compound & space group & system & functional & remark & result & experiment \\
\hline
SnSiC2 & P-4m2 & - & HSE06@PBE & - & calculated energy gap 1.91 eV & - \\
ordered Hf0.5Zr0.5NbO4 & P422 & neutral Nb vacancy defect, 24-atom supercell, elemental reference states & AM05 & doubtful: it includes the strain energy of another functional's geometry & defect formation enthalpy ΔHf 2.62 eV & - \\
reidite (zirconium silicate) & I41/a & (001) slab, slab thickness = 8.0 Å & GGA-PBE & - & electron affinity χ 3.32 eV & - \\
Si7C & P-1 & substitutional N on the C site, sublattice concentration 1/4 & GGA-PBEsol & doubtful: it relaxed to a cell whose proportions differ from the given one's by over 8% & substitutional energy -1.02 eV & - \\
RuO2 & P42/mnm & (001) surface, 6.2 Å film & GGA-PBEsol & - & γ_surf 1.96 J/m² & - \\
ordered Sn0.5Si0.25Ge0.25O2 & Immm & - & GGA-PBEsol & - & directional harmonic mean hole mass ⟨1/mh*⟩⁻¹ 1.342 m_e; Voigt–Reuss–Hill shear modulus 115.0 GPa; aggregate Young's modulus Y (VRH) 294.8 GPa; maximum zone-centre vibrational frequency of the computational cell 800.4 cm^-1; alloy formation enthalpy from the Cmmm parent compounds SnSiO4 and SnGeO4 2.640 meV per atom; νH 0.281 & - \\
V-Pt-Ni compound VPtNi & Imm2 & (010) slab, slab thickness = 11.0 Å & GGA-PBE & - & work function Φ 4.55 eV & - \\
InAl2As3 (indium aluminum arsenide) & I-4m2 & (100) slab, slab thickness = 4.1 Å & PBE0@PBE & - & electron affinity χ 3.12 eV & - \\
Mn-Sn compound Mn3Sn & P63/mmc & - & LDA & - & largest single-site spin moment (m_max) 1.686 μB & ordered moment = 2.54 μB (single crystal, for Mn, single-crystal neutron diffraction at 300 K) \\
Ba2TaSnO6 (barium tantalum tin oxide) & Fm-3m & - & GGA-PBEsol & - & bulk modulus B 141 GPa & - \\
α-calcium pentafluoroaluminate & - & substitutional Ge on the Al site, sublattice concentration 1/4 & GGA-PBEsol & doubtful: it includes the strain energy of another functional's geometry & substitutional energy 6.42 eV & - \\
ordered Mg0.5Zn0.5O & R-3m & neutral O vacancy defect, 28-atom supercell, elemental reference states & r²SCAN & - & defect formation enthalpy ΔHf 5.70 eV & - \\